Computed values

GGA-PBEsol run on TiWAlC [No. 187] finished: lowest zone-centre optic mode frequency (negative when imaginary) = 68.28 cm^-1, e-ph resistivity at 300 K (I ∥ ab) = 33.87 uOhm cm, phonon resistivity ρ_ph parallel to c at T = 300 K = 67.93 uOhm cm, electron mean free path (EMFP) at 300 K = 3.686 nm
SCAN run on rock-salt titanium mononitride finished: V/N = 9.5 Å3/atom; vs lab value: volume 9.51 Å³/atom (diffraction)
GGA-PBEsol run on GaSbBP3 [P3m1] finished: enthalpy of formation = 0.09 eV per atom
r²SCAN run on C15 TaV₂, pressure: 2 GPa finished: density of states N(E) averaged over approximately E_F ± 0.2 eV = 1.289 states/eV per atom